C₅H₃BrN₂O₂ [P1], under 4 GPa
functional: DFT-LDA
V/N: 9 Å3/atom

Mn₂TmGe₂ [I4/mmm], biaxially strained by -3% in the (110) plane
functional: SevenNet-0 (machine-learned potential)
V/N: 16 Å3/atom

MgIn7La4Pt2Li2 [P1], -1.5% biaxial strain in the (001) plane
functional: DFT (PBEsol)
V/N: 23 Å3/atom

C18H10Cl2O2S2 [P-1]
functional: MACE-MPA-0+D3(BJ) (machine-learned potential)
V/N: 12 Å3/atom
expt.: volume = 11.20 Å³/atom (130 K, diffraction)

B₃AlSb₃As [Pmm2]
functional: r2SCAN meta-GGA
V/N: 19 Å3/atom

Pb2STe [C2/m]
functional: r2SCAN meta-GGA
V/N: 31 Å3/atom

CdSe₂ [Fm3̄m]
functional: rSCAN
V/N: 25 Å3/atom

SnAgAu₂ [P4/mmm]
functional: DFT (PBEsol)
V/N: 19 Å3/atom

Pb3Hg2Zn3S8 [P3m1]
functional: r2SCAN meta-GGA
V/N: 26 Å3/atom

zinc-blende BeS, biaxially strained by -1.5% in the (111) plane
functional: optPBE-vdW
V/N: 14 Å3/atom

Zr4TiC4 [I4/m]
functional: r2SCAN meta-GGA
V/N: 14 Å3/atom

Zn2Cd2SSe3 [P-421m]
functional: DFT (PBEsol)
V/N: 24 Å3/atom

SnSr₂Cl₈ [C2/m]
functional: PET-MAD-S 1.6+D3(BJ) (machine-learned potential)
V/N: 28 Å3/atom

In₂Zn₄AsPN₈ [Pm]
functional: r2SCAN meta-GGA
V/N: 12 Å3/atom

Mo₂Ta₄ZrHfC₆ [Pm], biaxially strained by +1.5% in the (010) plane
functional: HSE06 hybrid DFT
V/N: 13 Å3/atom

YZnPb2 [P4/nmm]
functional: DFT (PBEsol)
V/N: 24 Å3/atom

monoclinic Cu₂SiS₃ [Cc]
functional: HSE06 hybrid DFT
V/N: 18 Å3/atom

MgK₂Cl₂I₂ [I4/mmm], under 1 GPa
functional: HSE06 hybrid DFT
V/N: 31 Å3/atom

C₃H₇NO₂Te [P2₁2₁2₁]
functional: MACE-MPA-0+D3(BJ) (machine-learned potential)
remark: doubtful: it relaxed to a cell whose proportions differ from the given one's by over 8%
V/N: 11 Å3/atom

SnHg₅Ca₅Li [Imm2]
functional: DFT (PBEsol)
V/N: 25 Å3/atom

InAgTeSe [Pc], P1 atomic arrangement with 50% mixed pairs
functional: MACE-MPA-0 (machine-learned potential)
V/N: 32 Å3/atom

ZnHg₂CdS₄ [P1]
functional: r2SCAN meta-GGA
V/N: 24 Å3/atom

Pb₄Cd₂I₁₁Br [Pm]
functional: rVV10
V/N: 40 Å3/atom

Sc5Co4Ga [P4/mmm]
functional: SevenNet-l3i5 (machine-learned potential)
V/N: 16 Å3/atom

Hg₄Cd₂S₃Se₃ [P3m1]
functional: r2SCAN meta-GGA
V/N: 28 Å3/atom

In₂CuKSe₄ [I4̄2m]
functional: r2SCAN meta-GGA
V/N: 30 Å3/atom

SnGe₄Si₇ [Cm], biaxially strained by -3% in the (010) plane
functional: GFN1-xTB (tight binding)
V/N: 23 Å3/atom

MnTeS2 [R-3m], +2% biaxial strain in the (0001) plane
functional: r2SCAN meta-GGA
remark: doubtful
V/N: 23 Å3/atom

WBa₃O₆ [Fm3̄m]
functional: DFT (PBEsol)
V/N: 17 Å3/atom

AuF3 [C2/m]
functional: rev-vdW-DF2
remark: doubtful: it relaxed to a cell whose proportions differ from the given one's by over 8%
V/N: 16 Å3/atom

CrPd2PtNi4 [P4/mmm]
functional: DFT-LDA
remark: not the ground state
V/N: 12 Å3/atom

CaMg2Ir [Cmcm], -1% biaxial strain in the (001) plane
functional: r2SCAN meta-GGA
V/N: 22 Å3/atom